Simulation summary

Calculations on the (11-20) surface of rhombohedral Ba2N (dibarium nitride) (space group #166) (9.8 Å thick layer) with DFT (r2SCAN) yield an electronic density of states near the Fermi level (within about 0.2 eV) of 0.418 states/eV per atom.
Calculations on trigonal RuVTiC (space group #164) with DFT-PBEsol yield an electronic density of states near the Fermi level (within about 0.4 eV) of 0.693 states/eV per atom.
Calculations on the (001) surface of monoclinic CuCo (space group #10) (6.1 Å thick layer) with DFT-PBEsol yield a work function Φ of 5.02 eV.
With DFT-PBE, we obtain for Ge(Al) in rhombohedral AlGaP2 (space group #160) (1-in-7 replacement) an a of 3.903 Å, a lattice parameter c of 19.06 Å, an average distance from the impurity site to the 4 nearest atoms of 2.428 Å and a lattice volume change on a per-atom basis of 0.410 %.
With DFT-PBE, we obtain for a neutral Zn interstitial in ZnO (space group F-43m) (32-atom cell) a greatest distance moved by any host atom of 0.204 Å.
Calculations on Cl(Se) in rhombohedral ZnCdSSe (space group #160) (1-in-7 replacement) with DFT (LDA) yield a substitutional energy of 0.78 eV.
With DFT (LDA), we obtain for K2H6SnO6 (space group R-3) a calculated electronic band gap of 3.45 eV.
With PBE+D3(BJ), we obtain for a sheet of PtO2 (space group P63mc) (5 layers) a cleaving energy of 0.48 J m⁻².
Calculations on the (010) surface of monoclinic MoW2GeSi5 (space group #8) (6.8 Å thick layer) with SevenNet-0 (machine-learned potential) yield a γ_surf of 1.20 J m⁻².
Calculations on triclinic Ga2Na2SiGe3O12 (space group #1) with DFT-PBEsol yield a V/N of 11.3 A^3/atom.
Calculations on Cd(In) in a sheet of GaInSSe (1-in-9 replacement) with BLYP+D3 (remark: doubtful) yield a cell spin magnetic moment of 0.000 Bohr magnetons and a maximum local spin moment of 0.000 Bohr magnetons.
Experimentally, HInO2 (Pmn21) has an optical gap of 3.7 eV (at an unstated temperature, by diffuse reflectance, on a powder). With HSE06@PBE, we obtain for P(O) (4-fold site) in orthorhombic HInO2 (space group #31) (1-in-16 replacement) a calculated max. energy gap near E_F of 1.649 eV, a calculated gap between the highest occupied and lowest unoccupied levels of 1.649 eV, a cell spin magnetic moment of 1 Bohr magnetons and a maximum local spin moment of 0.290 Bohr magnetons.
As measured, Al5Mo (R-3c) has a = 4.951, c = 26.23 Å (diffraction). Calculations on rhombohedral Al5Mo (space group #167) with DFT (r2SCAN) yield an a of 4.904 Å and a lattice parameter c of 26.19 Å.
Calculations on the (010) surface of monoclinic AlBN2 (space group #8) (8.2 Å thick layer) with LAK yield a calculated minimum direct band gap of 2.451 eV.
With DFT (LDA), we obtain for hexagonal Ga2SeS (space group #186) a hole eff. mass (directional harmonic avg.) of 0.325 m0.
In the lab, SiC (R3m) shows a band gap of 2.86 eV (21R, 4.2 K, indirect, exciton gap (exciton binding energy not added)). With SCAN, we obtain for 21R-carborundum a calculated max. energy gap near E_F of 2.209 eV and a calculated gap between the highest occupied and lowest unoccupied levels of 2.209 eV.
Calculations on O(C) (site 3 of 3) in monoclinic Nb6C5 (with 6.67% oxygen) with DFT-PBEsol yield an electronic density of states near the Fermi level (within about 0.4 eV) of 0.384 states/eV per atom.
Calculations on hcp copper (space group #194) with RPBE+D3 yield an electronic density of states near the Fermi level (within about 0.4 eV) of 0.315 states/eV per atom.
Calculations on the (100) surface of CoNi2Al3 (space group Cmmm) (4.0 Å film) with MEAM (force field) yield a γ_surf of 1.45 J m⁻².
With r²SCAN+rVV10, we obtain for Te(P) in cubic PtBaP (space group #198) (1-in-8 replacement) (remark: doubtful: it includes the strain energy of another functional's geometry) a substitutional energy of 0.42 eV.
With r²SCAN0, we obtain for Al(Si) in orthorhombic SnGe3Si2N8 (space group #44) (1-in-4 replacement) a calculated gap between the highest occupied and lowest unoccupied levels of 0.000 eV.
With DFT-PBEsol, we obtain for monoclinic In3PAs2 (space group #5) (remark: doubtful: it includes the strain energy of another functional's geometry) a formation enthalpy of -0.19 eV atom⁻¹.
Calculations on neutral Va(As) (site 3 of 5) in trigonal GaIn5PAs5 (space group #156) (36-atom supercell, referenced to the pure elements) with DFT-PBEsol yield a formation energy of 2.29 eV.
With DFT (r2SCAN), we obtain for Mg(Sb) (site 2 of 3) in a sheet of BiSb3S3Te3 (1-in-6 replacement) a substitutional energy of -1.64 eV.